compound	space group	case	theory	remark	result	measured
Fe₃Ge	I4/mmm	-	DFT-r2SCAN	-	largest atomic magnetic moment 2.70 μ_B; magnetic polarization J 1.84 T; absolute spin polarisation at the Fermi level 37 %; ferromagnetic stabilization energy relative to the lowest competing magnetic order 122 meV per magnetic atom	Fe3Ge (Ni3Sn type, P63/mmc): saturation moment per atom 1.43 μB; Fe3Ge (Pm-3m): ordered moment 2.2 μB (for Fe, by magnetisation measurements)
Th₃La₂	Immm	-	r2SCAN+rVV10	-	V/N 33 Å³ per atom	-
Al₂ZnSi₂	P3	-	DFT-r2SCAN	-	theoretical density 3.33 g cm⁻³; decomposition energy ΔEd (compound minus competing phases) 72 meV atom⁻¹; cohesion energy 3.53 eV per atom; electronic density of states at the Fermi level N(EF) 0.23 per eV per atom	-
ZrScYO₅	P1̄	-	DFT-r2SCAN	-	calculated bandgap 4.3 eV	-
SnCo₃Sc₃Si₂	P6̄2m	-	DFT-r2SCAN	-	calculated bandgap 0.0 eV	-
gallium monoselenide (GaSe)	Pnnm	(120) surface plane	r2SCAN+rVV10	-	E_surf 0.5 J m-2	-
V₂MgSe₄	I4̄m2	-	r2SCAN+rVV10	-	E_f -1.1 eV per atom	-
Cu2NOF5	Cc	-	r2SCAN+rVV10	-	V/N 12 Å³ per atom	-
corundum-type Nb₂Mg₄O₉	-	-	DFT-r2SCAN	-	K0 160 GPa	-
AsTe	P21/c	-	r2SCAN+rVV10	-	E_f 0.0 eV per atom	-
MnMoC (011) surface	P2₁/c	-	DFT-r2SCAN	-	E_surf 2.6 J m-2	-
Mo₂ZrO₅	P1	-	DFT-r2SCAN	the magnetic order is undecided	largest atomic magnetic moment 1.04 μ_B; magnetic polarization J 0.00 T; absolute spin polarisation at the Fermi level 0.00 %; ferromagnetic stabilization energy relative to the lowest competing magnetic order -3 meV per magnetic atom	-
CuAg₃TeSe (100) surface	I2₁3	-	r2SCAN+rVV10	-	E_surf 0.5 J m-2	-
Al₂AgCr	P4mm	-	DFT-r2SCAN	-	theoretical density 5.74 g cm⁻³; decomposition energy ΔEd (compound minus competing phases) 53 meV atom⁻¹; cohesion energy 3.50 eV per atom; electronic density of states at the Fermi level N(EF) 0.32 per eV per atom	-
Co₄LaB	P6/mmm	double counting: fixed, bands: pbesol, kelvin: 600	PBEsol+DMFT at 600 K with a fixed double counting	-	magnetic-ion share of the DMFT DOS at the gap edge where that share is smaller (0 if gapless or if a wide band sets the gap) 0.00 %	-
AlCaO₂	P2₁/c	-	DFT-r2SCAN	-	V/N 15 Å³ per atom	-